DFT results

With MACE-MPA-0 (machine-learned potential), we obtain for CuAu-ordered Al<sub>0.5</sub>In<sub>0.5</sub>As (+2.4% (001) biaxial strain) an atomic volume of 27 Å³ per atom.
Calculations on ordered Cd<sub>0.5</sub>Zn<sub>0.5</sub>S [P-4m2] with LDA yield an atomic volume of 21 Å³ per atom.
Calculations on ordered Ni<sub>2</sub>Ge<sub>0.5</sub>Si<sub>0.5</sub> [P-6m2] (P = 7.5 GPa) with PET-MAD-S 1.6 (machine-learned potential) yield an atomic volume of 11 Å³ per atom.
Calculations on Sn<sub>2</sub>CO<sub>6</sub> [C222] (P = 6 GPa) with PBE yield an atomic volume of 15 Å³ per atom.
As measured, Sn (Fd-3m) has a volume of 34.19 Å³/atom (diffraction). Calculations on α-Sn with GFN1-xTB (tight binding) yield an atomic volume of 34 Å³ per atom.
With GFN1-xTB (tight binding), we obtain for MoSSe [P-6m2] (+2.4% (0001) biaxial strain) (remark: doubtful: it relaxed to a cell whose proportions differ from the given one's by over 8%) an atomic volume of 20 Å³ per atom.
Calculations on InAl3C3 [P-6m2] with PBEsol yield an atomic volume of 14 Å³ per atom.
With PET-OMat-S+D3(BJ) (machine-learned potential), we obtain for Sn<sub>3</sub>Ge<sub>3</sub>Si<sub>6</sub>N<sub>16</sub> [P1] (-1.5% (010) biaxial strain) an atomic volume of 12 Å³ per atom.
Calculations on ordered Cd<sub>0.5</sub>Hg<sub>0.5</sub>Te [R3m] (uniaxial [0001] strain of +3%) with PBE yield an atomic volume of 38 Å³ per atom.
With rVV10, we obtain for NiI<sub>2</sub> [C2/m] an atomic volume of 30 Å³ per atom.
With PBEsol, we obtain for ThAl [Cmcm] an atomic volume of 26 Å³ per atom.
With GFN1-xTB (tight binding), we obtain for Bi<sub>2</sub>SeTe<sub>2</sub> [R3m] an atomic volume of 29 Å³ per atom.
Calculations on ordered PbSe<sub>0.5</sub>Te<sub>0.5</sub> [P4mm] (uniaxial [001] strain of +1%) with r2SCAN yield an atomic volume of 33 Å³ per atom.
Calculations on InB2As3 [P-3m1] (at 4.5 GPa) with PBE+D3(BJ) yield an atomic volume of 16 Å³ per atom.
With PBEsol, we obtain for InGa<sub>3</sub>N<sub>3</sub>As [P3m1] (uniaxial [0001] strain of +2.4%) an atomic volume of 15 Å³ per atom.
Calculations on CoNi<sub>4</sub>Si<sub>10</sub> [R-3m] (+2.4% (0001) biaxial strain) with GFN1-xTB (tight binding) yield an atomic volume of 15 Å³ per atom.
Calculations on Hf<sub>3</sub>Nb<sub>3</sub>Al<sub>2</sub>C<sub>4</sub> [P-3m1] (uniaxial [0001] strain of -1.5%) with PET-MAD-S 1.6 (machine-learned potential) yield an atomic volume of 14 Å³ per atom.
Calculations on InGaAlP<sub>3</sub> [C222] with GFN1-xTB (tight binding) yield an atomic volume of 23 Å³ per atom.
With PBEsol, we obtain for SnGe2Si2 [R3m] (at 1 GPa) an atomic volume of 24 Å³ per atom.
With PET-OMat-S (machine-learned potential), we obtain for ScBN<sub>2</sub> [P3m1] an atomic volume of 10 Å³ per atom.
Measurements on PtTe2 (P-3m1) find a volume of 24.43 Å³/atom (diffraction). Calculations on PtTe2 [P-3m1] with r2SCAN+rVV10 yield an atomic volume of 25 Å³ per atom.
When Fe (Fm-3m) is measured, the volume is 11.58 Å³/atom (diffraction). With MACE-MPA-0 (machine-learned potential), we obtain for Fe [Fm-3m] an atomic volume of 10 Å³ per atom.
With r2SCAN+D3(BJ)-ATM, we obtain for In<sub>2</sub>Ga<sub>2</sub>SSe<sub>3</sub> [P3m1] an atomic volume of 26 Å³ per atom.
Calculations on SnGe7 [Cm] with GFN1-xTB (tight binding) yield an atomic volume of 25 Å³ per atom.
With PBE, we obtain for L12 LuAl<sub>3</sub> (+1% (001) biaxial strain) an atomic volume of 19 Å³ per atom.
With r2SCAN+rVV10, we obtain for Cd<sub>3</sub>Bi<sub>2</sub>S<sub>2</sub>Cl<sub>8</sub> [C2/m] an atomic volume of 26 Å³ per atom.
Calculations on ordered Ge<sub>0.375</sub>Si<sub>0.625</sub> [Amm2] (uniaxial [010] strain of -1.6%) with GFN1-xTB (tight binding) yield an atomic volume of 23 Å³ per atom.
In the lab, Cu2ZnSnSe4 (I-42m) shows a volume of 22.93 Å³/atom (diffraction). Calculations on Cu<sub>2</sub>ZnSnSe<sub>4</sub> [Fmm2] with PBE yield an atomic volume of 24 Å³ per atom.
Calculations on Ti<sub>2</sub>CN [P4/mmm] (uniaxial [100] strain of +1%) with r2SCAN yield an atomic volume of 10 Å³ per atom.
Calculations on Li<sub>4</sub>RuIrO<sub>6</sub> [C2] (+2.4% (010) biaxial strain) with PET-OMat-S+D3(BJ) (machine-learned potential) yield an atomic volume of 9 Å³ per atom.
Calculations on ordered Sn<sub>0.5</sub>Si<sub>0.5</sub>O<sub>2</sub> [P321] with r2SCAN yield an atomic volume of 19 Å³ per atom.
When BiSCl (Pnma) at ambient pressure is measured, the volume is 25.33 Å³/atom (diffraction). With PBE+D3, we obtain for demicheleite-(Cl) (BiSCl) [Pnma] (at 3 GPa) an atomic volume of 24 Å³ per atom.